DFT results

MnSe (R-3m)
functional: DFT (PBEsol)
largest spin moment on one atom: 4.074 μB

orthorhombic FeSe (Cmme), +1.5% biaxial strain in the (001) plane, other dimensions held
functional: HSE06 hybrid DFT
largest spin moment on one atom: 3.207 μB

HgMnV3O10 (mercury manganese vanadium oxide) (C2/m, monoclinic)
functional: r2SCAN meta-GGA
largest spin moment on one atom: 2.720 μB

Li2V6TlO12 (P-3)
functional: PBE+U
largest spin moment on one atom: 1.510 μB

Sr2Cr2SiO7 (P2_1, monoclinic)
functional: PBE+U
largest spin moment on one atom: 2.890 μB

KMn3NbO9 (potassium manganese niobium oxide) (Pmn2_1, orthorhombic)
functional: PBE+U
largest spin moment on one atom: 3.350 μB

Na4CuPdF8 (P-1), +0.8% biaxial strain in the (100) plane
functional: HSE06 hybrid DFT
largest spin moment on one atom: 0.815 μB

calcite-type nickelous carbonate, +1% biaxial strain in the (0001) plane
functional: WC
largest spin moment on one atom: 1.550 μB
expt.: NiCO3 (R-3c): ordered moment 1.9 μB (for Ni, at 4.5 K, by neutron diffraction, on a powder)

Ni2HfTiO6 (R3)
functional: r2SCAN meta-GGA
largest spin moment on one atom: 1.662 μB

Ba2AlVSe6 (barium aluminum vanadium selenide) (P4/mmm, tetragonal)
functional: DFT (PBE)
remark: doubtful
largest spin moment on one atom: 0.989 μB

TlFeSi2O6 (C222, orthorhombic)
functional: r2SCAN meta-GGA
largest spin moment on one atom: 4.060 μB

intermetallic Fe2Pt3Ni3 (P4mm, tetragonal), +1% uniaxial strain along [001]
functional: DFT (PBEsol)
largest spin moment on one atom: 3.058 μB

Ca4FeTaO8 (calcium iron tantalum oxide) (Cmmm, orthorhombic), on the lattice of Sr4FeTaO8
functional: PBE+U
largest spin moment on one atom: 4.140 μB

MnZnTe2 (manganese zinc telluride) (P-4m2, tetragonal), +0.75% biaxial strain in the (001) plane
functional: DFT (PBEsol)
largest spin moment on one atom: 4.014 μB
energy relative to the unstrained cell: 0.431 meV/atom
mean in-plane stress, positive in tension: 0.330 GPa

Y4TiMn3O14 (yttrium titanium manganese oxide) (R-3m, rhombohedral)
functional: PBE+U
largest spin moment on one atom: 3.180 μB

VCuCl2F (C2/m, monoclinic), at 6 GPa
functional: DFT (PBEsol)
remark: doubtful: it relaxed to a cell whose proportions differ from the given one's by over 8%
largest spin moment on one atom: 2.240 μB

Pb2NiGe2O7 (P2_12_12, orthorhombic)
functional: r2SCAN meta-GGA
largest spin moment on one atom: 1.690 μB

intermetallic LaMn2Zn3 (Cmcm, orthorhombic)
functional: DFT (PBE)
largest spin moment on one atom: 3.210 μB

rhombohedral neodymium oxide fluoride
functional: DFT-LDA
largest spin moment on one atom: 2.974 μB

V2AsPO8 (I-4, tetragonal)
functional: PBEsol+U
largest spin moment on one atom: 1.877 μB

KMnB3O6 (P-1, triclinic)
functional: r2SCAN meta-GGA
largest spin moment on one atom: 4.520 μB

Bi2MnGeTe5 (P3m1, trigonal)
functional: rev-vdW-DF2
largest spin moment on one atom: 4.150 μB

Cs5KFe2O5 (cesium potassium iron oxide) (Cm, monoclinic)
functional: r2SCAN meta-GGA
largest spin moment on one atom: 3.500 μB

KS2VO7 (P1)
functional: PBE+U
largest spin moment on one atom: 1.900 μB

4H-BaSrMn2O6
functional: HSEsol
remark: not the ground state
largest spin moment on one atom: 2.931 μB

Na2H4NiSe2O10 (P-1, triclinic), -1% biaxial strain in the (100) plane
functional: mBJ
largest spin moment on one atom: 1.839 μB

Mn4FeGe3 (manganese iron germanide) (P-31m, trigonal)
functional: DFT (PBE)
largest spin moment on one atom: 3.090 μB

Eu5Mn2C6 (europium manganese carbide) (R-3m, rhombohedral)
functional: PBE+U
largest spin moment on one atom: 6.890 μB

Na2VSiO5 (P4/nmm, tetragonal)
functional: r2SCAN meta-GGA
largest spin moment on one atom: 1.010 μB

Mg3MnFeO5 (Cm)
functional: PBE+U
largest spin moment on one atom: 4.570 μB

PbVGe2O7 (Ama2)
functional: PBE+U
largest spin moment on one atom: 1.070 μB

Pb5ZrCr4O15 (lead zirconium chromium oxide) (Cmm2, orthorhombic)
functional: r2SCAN meta-GGA
largest spin moment on one atom: 2.800 μB